Calculated properties

With rVV10, we obtain for Mo2W2Te5Se3 (Pm, no. 6) a lattice constant a of 6.070 Å, a lattice constant b of 3.517 Å, a c-axis length of 13.98 Å, a crystallographic density Dx of 7.981 g/cc, an avg. NN distance rNN of 2.659 Å and a cell angle beta (conventional cell) of 91.17 degrees.
With PBEsol, we obtain for SnCu5 (C2/m, no. 12) a lattice constant a of 8.281 Å, a lattice constant b of 3.729 Å, a c-axis length of 5.307 Å, a crystallographic density Dx of 9.315 g/cc, an avg. NN distance rNN of 2.533 Å and a cell angle beta (conventional cell) of 108.3 degrees.
With r²SCAN+D3(BJ), we obtain for Sn3TiSe8 (P2/m, no. 10) a lattice constant a of 6.586 Å, a lattice constant b of 3.761 Å, a c-axis length of 12.25 Å, a crystallographic density Dx of 5.670 g/cc, an avg. NN distance rNN of 2.654 Å and a cell angle beta (conventional cell) of 90.55 degrees.
Calculations on MoW3S4Te4 (P3m1, no. 156) ((0001) in-plane biaxial strain of -3%) with r²SCAN+D3(BJ) yield a lattice constant a of 3.238 Å, a c-axis length of 26.96 Å, a crystallographic density Dx of 8.720 g/cc, an avg. NN distance rNN of 2.526 Å, a d_min(S–first shell) of 2.399 Å and a first-shell S bond distance (max.) of 2.421 Å.
With r2SCAN, we obtain for half-Heusler CoMnTe (-3% axial strain in the [111] direction) a lattice constant a of 5.824 Å, a crystallographic density Dx of 8.128 g/cc, an avg. NN distance rNN of 2.480 Å, a d_min(Mn–first shell) of 2.476 Å, a first-shell Mn bond distance (max.) of 2.537 Å and a mean ε_trans of 0.918 %.
With r2SCAN, we obtain for Al4InSbAs4 (Imm2, no. 44) ((001) in-plane biaxial strain of +1.5%) a lattice constant a of 4.207 Å, a lattice constant b of 4.207 Å, a c-axis length of 28.86 Å, a crystallographic density Dx of 4.188 g/cc, an avg. NN distance rNN of 2.524 Å and a d_min(As–first shell) of 2.488 Å.
Calculations on Sn2Ag (Fm-3m, no. 225) with r2SCAN yield a lattice constant a of 6.736 Å, a crystallographic density Dx of 7.503 g/cc, an avg. NN distance rNN of 2.917 Å, a d_min(Sn–first shell) of 2.917 Å and a first-shell Sn bond distance (max.) of 2.917 Å.
With r2SCAN, we obtain for Bi2CoO6 (P-31m, no. 162) (+2.4% axial strain in the [0001] direction) (remark: doubtful: two programs disagree under PBEsol) a lattice constant a of 5.426 Å, a c-axis length of 4.492 Å, an avg. NN distance rNN of 2.130 Å, a d_min(O–first shell) of 2.130 Å, a first-shell O bond distance (max.) of 2.130 Å and a mean ε_trans of -0.507 %.
With r2SCAN, we obtain for Al2Ag2Mg (C2/m, no. 12) ((001) in-plane biaxial strain of +1.2%) a lattice constant a of 13.41 Å, a lattice constant b of 4.508 Å, a c-axis length of 3.001 Å, a crystallographic density Dx of 5.562 g/cc, an avg. NN distance rNN of 2.738 Å and a d_min(Ag–first shell) of 2.674 Å.
With r2SCAN, we obtain for TaGe (P213, no. 198) a lattice constant a of 5.109 Å, a crystallographic density Dx of 12.63 g/cc and an avg. NN distance rNN of 2.588 Å.
With r2SCAN, we obtain for CuNa2KO2 (I4/mmm, no. 139) a lattice constant a of 4.611 Å, a c-axis length of 9.140 Å, a crystallographic density Dx of 3.087 g/cc and an avg. NN distance rNN of 2.141 Å.
With r2SCAN, we obtain for MgAl2Se4 (I-42m) a lattice constant a of 5.459 Å, a c-axis length of 11.85 Å, a crystallographic density Dx of 3.706 g/cc and an avg. NN distance rNN of 2.432 Å.
With PBEsol, we obtain for AlB2-type magnesium diboride (P6/mmm, no. 191) a lattice constant a of 3.061 Å, a c-axis length of 3.505 Å, a crystallographic density Dx of 2.681 g/cc, an avg. NN distance rNN of 2.008 Å and an average distance from Mg to its 12 nearest neighbors of 2.489 Å. Measurements on MgB2 (P6/mmm) find a = 3.09, c = 3.53 Å (AlB2 type) and a density of 2.57 g/cm³.
With r2SCAN, we obtain for OsSr2O6 (P-3, no. 147) a lattice constant a of 5.478 Å, a c-axis length of 4.380 Å, a crystallographic density Dx of 6.731 g/cc and an avg. NN distance rNN of 2.022 Å.
Calculations on ZnAg2SiS4 (I-4, no. 82) with HSE06 yield a lattice constant a of 5.721 Å, a c-axis length of 10.30 Å, a crystallographic density Dx of 4.308 g/cc, an avg. NN distance rNN of 2.273 Å, a d_min(Ag–first shell) of 2.552 Å and a first-shell Ag bond distance (max.) of 2.602 Å. In the lab, ZnAg2SiS4 (monoclinic, Pc) shows a density of 4.366 g/cm³ (calculated from X-ray cell).
Calculations on Ga2Sc2La (I4/mmm, no. 139) with r2SCAN yield a lattice constant a of 4.440 Å, a c-axis length of 12.28 Å, a crystallographic density Dx of 5.052 g/cc and an avg. NN distance rNN of 2.830 Å.
With r2SCAN, we obtain for zinc-blende HgSe (F-43m) a lattice constant a of 6.193 Å, a crystallographic density Dx of 7.818 g/cc, an avg. NN distance rNN of 2.682 Å, a d_min(Hg–first shell) of 2.682 Å and a first-shell Hg bond distance (max.) of 2.682 Å. Experiment gives it a = 6.085 Å (zincblende, 293 K) and a density of 8.3 g/cm³ (tiemannite).
Calculations on CdTi2Cl4 (C2/m, no. 12) (at 2 gigapascals) with r²SCAN+rVV10 yield a lattice constant a of 16.98 Å, a lattice constant b of 3.147 Å, a c-axis length of 5.775 Å, a crystallographic density Dx of 3.766 g/cc, an avg. NN distance rNN of 2.546 Å and an average distance from the Cd site to its 10 nearest neighbors of 3.487 Å.
Calculations on GaBP2 (R3m, no. 160) with r²SCAN+D3(BJ) yield a lattice constant a of 3.511 Å, a c-axis length of 17.55 Å, a crystallographic density Dx of 3.790 g/cc, an avg. NN distance rNN of 2.067 Å, a d_min(P–first shell) of 1.955 Å and a first-shell P bond distance (max.) of 2.326 Å.
With r2SCAN, we obtain for Al4AsS3 (I4/mmm, no. 139) (+1.2% axial strain in the [001] direction) a lattice constant a of 5.161 Å, a c-axis length of 10.46 Å, a crystallographic density Dx of 3.326 g/cc, an avg. NN distance rNN of 2.580 Å, a d_min(S–first shell) of 2.580 Å and a first-shell S bond distance (max.) of 2.625 Å.
Calculations on Zr3C2 (P-3m1, no. 164) with r2SCAN yield a lattice constant a of 3.349 Å, a c-axis length of 8.100 Å, a crystallographic density Dx of 6.285 g/cc, an avg. NN distance rNN of 2.285 Å, a d_min(C–first shell) of 2.258 Å and a first-shell C bond distance (max.) of 2.393 Å.
With r2SCAN, we obtain for Pt2Zr3Hf (P4mm, no. 99) a lattice constant a of 3.350 Å, a c-axis length of 10.57 Å, a crystallographic density Dx of 11.79 g/cc and an avg. NN distance rNN of 2.881 Å.
With r2SCAN, we obtain for WTa2SiC4 (P3m1, no. 156) ((0001) in-plane biaxial strain of +0.8%) a lattice constant a of 3.277 Å, a c-axis length of 11.15 Å, a crystallographic density Dx of 9.961 g/cc, an avg. NN distance rNN of 1.981 Å, a d_min(C–first shell) of 1.908 Å and a first-shell C bond distance (max.) of 2.161 Å.
With r²SCAN+D3(BJ), we obtain for WTa2S5Te (P3m1) a lattice constant a of 3.317 Å, a c-axis length of 18.75 Å, a crystallographic density Dx of 7.746 g/cc and an avg. NN distance rNN of 2.482 Å.
Calculations on ScCeSi (I4/mmm, no. 139) ((001) in-plane biaxial strain of -1%) with PBEsol yield a lattice constant a of 4.133 Å, a c-axis length of 15.67 Å, a crystallographic density Dx of 5.290 g/cc, an avg. NN distance rNN of 2.903 Å, a d_min(Si–first shell) of 2.825 Å and a first-shell Si bond distance (max.) of 3.080 Å. As measured, unstrained ScCeSi (I4/mmm) has a = 4.3, c = 15.8 Å (single crystal, single-crystal X-ray photographs).
With HSE06+D3, we obtain for Mg2H2O3 (P-3m1, no. 164) (-3% axial strain in the [11-20] direction) a lattice constant a of 3.037 Å, a c-axis length of 7.323 Å, a crystallographic density Dx of 2.859 g/cc, an avg. NN distance rNN of 1.425 Å, a d_min(O–first shell) of 0.956 Å and a first-shell O bond distance (max.) of 2.163 Å.
Calculations on Cd2Mg2SeTe3 (Fmm2, no. 42) with r2SCAN yield a lattice constant a of 9.057 Å, a lattice constant b of 9.065 Å, a c-axis length of 12.72 Å, a crystallographic density Dx of 4.678 g/cc and an avg. NN distance rNN of 2.692 Å.
With r2SCAN, we obtain for Sr2Ir (Fm-3m) a lattice constant a of 7.225 Å, a crystallographic density Dx of 6.472 g/cc and an avg. NN distance rNN of 3.128 Å.
With r2SCAN, we obtain for Y2Cs2S3Te (P3m1, no. 156) ((0001) in-plane biaxial strain of -1.5%) a lattice constant a of 4.122 Å, a c-axis length of 16.72 Å, a crystallographic density Dx of 4.503 g/cc, an avg. NN distance rNN of 2.990 Å, a d_min(Y–first shell) of 2.773 Å and a first-shell Y bond distance (max.) of 3.038 Å.
With PBEsol, we obtain for BaO2 (Cmcm) (remark: doubtful) a lattice constant a of 5.994 Å and a lattice constant b of 7.720 Å.
With r2SCAN, we obtain for CdZnMg2Se4 (Cm, no. 8) ((010) in-plane biaxial strain of +3%) a lattice constant a of 14.34 Å, a lattice constant b of 4.084 Å, a c-axis length of 7.466 Å, a crystallographic density Dx of 4.183 g/cc, an avg. NN distance rNN of 2.554 Å and a d_min(Se–first shell) of 2.500 Å.
Calculations on tricopper silicide (Cu3Si) (P63/mmc, no. 194) with r2SCAN yield a lattice constant a of 5.139 Å, a c-axis length of 4.077 Å, a crystallographic density Dx of 7.792 g/cc and an avg. NN distance rNN of 2.514 Å.